Calculated properties

YAuZnIn [F-43m]
functional: r²SCAN
absorption of a small sphere in water (400 to 700 nm): 17 μm²/μm³
absorption of a small sphere in water (700 to 1350 nm): 3.5 μm²/μm³

C15H18ClF2NO [C2]
functional: r2SCAN+rVV10 shifted to the HSE06 gap
refractive index at long wavelengths: 1.69
electronic permittivity: 2.86
refractive index at 589 nm: 1.72
birefringence at long wavelengths: 0.091
birefringence at 589 nm: 0.102
Abbe number: 37

PtCu2Au [P4/mmm]
functional: r²SCAN
reflectance (450 nm): 57 %
reflectance (550 nm): 62 %
reflectance (633 nm): 63 %
reflectance (650 nm): 64 %

Bi2PdIrO8 [P2/m]
functional: r²SCAN
nearest neighbours (Ir–O): 1.89 Å
nearest neighbours (Pd–O): 2.00 Å
nearest neighbours (Bi–O): 2.17 Å

Pt5In [Cmmm]
functional: r²SCAN
absorption of a small sphere in water (400 to 700 nm): 14 μm²/μm³
absorption of a small sphere in water (700 to 1350 nm): 3.3 μm²/μm³

BiMgF5 [Immm]
functional: r²SCAN
formation energy: -3.01 eV/atom

SmBiO4 [C2/c]
functional: r²SCAN
hole mass (at 12° from the normal to the ab plane): 2.9 m_e
hole mass (along b): 4.7 m_e
hole mass (at 12° from a): 4.8 m_e

LaCu2Ge2 [P4/nmm]
functional: r²SCAN
states at the Fermi level: 0.36 per eV per atom

TiRuSb [Pnma]
functional: r²SCAN
nearest neighbours (Ru–Sb): 2.60 Å
nearest neighbours (Ti–Ru): 2.72 Å

ScFe8Al3 [P3m1]
functional: r²SCAN
mean Bader charge (Sc): 1.49 e
mean Bader charge (Fe): -0.54 e
mean Bader charge (Al): 0.96 e

Mg2RuH4 [Cmcm]
functional: HSE
computed least direct gap: 2.96 eV
computed band gap with spin-orbit coupling: 1.63 eV

CaZrO3 [P4mm]
functional: r²SCAN
bulk modulus: 122 GPa
measured: CaZrO3 (Pnma): bulk modulus = 154 GPa (high-pressure diffraction)

BaAg8As4 [I4/m]
functional: r²SCAN
reflectance (450 nm): 43 %
reflectance (550 nm): 43 %
reflectance (633 nm): 40 %
reflectance (650 nm): 40 %

V4Cr3Ru2 [P-3m1]
functional: r²SCAN
mean Bader charge (V): 0.78 e
mean Bader charge (Cr): 0.05 e
mean Bader charge (Ru): -1.63 e

Sr2IrAgAl4 [Amm2]
functional: r²SCAN
formation energy: -0.49 eV/atom

CaSb4Te7 [P-3m1]
functional: r2SCAN+rVV10 shifted to the HSE06 gap
refractive index at long wavelengths: 5.06
electronic permittivity: 25.6
refractive index at 589 nm: 5.20
birefringence at long wavelengths: 0.497
birefringence at 589 nm: 2.195
onset of direct absorption at 1 per μm: 0.75 eV